r2SCAN+rVV10 predicts that Sn₂BiNbO₆ [Pmm2] has a theoretical band-gap energy of 1.92 eV.
WC predicts that AgAu₇ [Fm3̄m] has a theoretical band-gap energy of 0.00 eV.
vdW-DF gives ReWS₂Se₂ [P6̄m2] a theoretical band-gap energy of 0.00 eV.
r²SCAN gives CaCu5-type SrPt₅ a theoretical band-gap energy of 0.00 eV.
revTPSS gives Mg₃Pd₃As₄ [P4̄3m] (in the Mg₃Cu₃As₄ lattice) a theoretical band-gap energy of 0.00 eV.
GLLB-SC gives WMoS₂Te₂ [P3m1] (ε_biax = +4.5% in the (0001) plane) (remark: doubtful: the gap is so narrow that the bands may be crossed or inverted) a theoretical band-gap energy of 0.14 eV.
GGA-PBEsol predicts that LaRhGe3 [I4mm] (+3% biaxial strain in the (110) plane) has a theoretical band-gap energy of 0.00 eV. Measurements on unstrained LaRhGe3 (I4mm) find a band gap of 0 eV (a metal, no gap).
GGA-PBEsol predicts that Y3Ru [Pnma] has a theoretical band-gap energy of 0.00 eV.
r2SCAN+rVV10 gives HfZrS₄ [P1] a theoretical band-gap energy of 1.22 eV.
optB88-vdW predicts that WSTe [R3m] has a theoretical band-gap energy of 0.58 eV.
GGA-PBE predicts that KNa2SbI6 [P4/m] has a theoretical band-gap energy of 0.28 eV.
HSE06@PBE predicts that 2H-gallium(III) arsenide (uniaxial strain ∥ [112̄0]: -1.5%) has a theoretical band-gap energy of 1.34 eV. In experiments on unstrained GaAs (phase not stated), the band gap is 1.42 eV (298 K, direct, intrinsic).
GGA-PBE gives antiperovskite La₃AlC (in the La₃InC lattice) a theoretical band-gap energy of 0.00 eV.
DFT-LDA predicts that Sn₃Ge₆Si [R3m] ((0001) plane strained biaxially by +1%, remaining dimensions unchanged) has a theoretical band-gap energy of 0.00 eV.
GW (G0W0@PBE) predicts that calcium hydride fluoride (CaHF) [F4̄3m] has a theoretical band-gap energy of 7.99 eV.
PBE0@PBE gives Li₃PS₂Se₂ [P4̄2m] (Cmm2-ordered, unlike-pair fraction 57%) (remark: doubtful: the cells may differ in a second way, such as a distortion that only some of them made, so their differences needn't come from the stated change) a theoretical band-gap energy of 3.61 eV.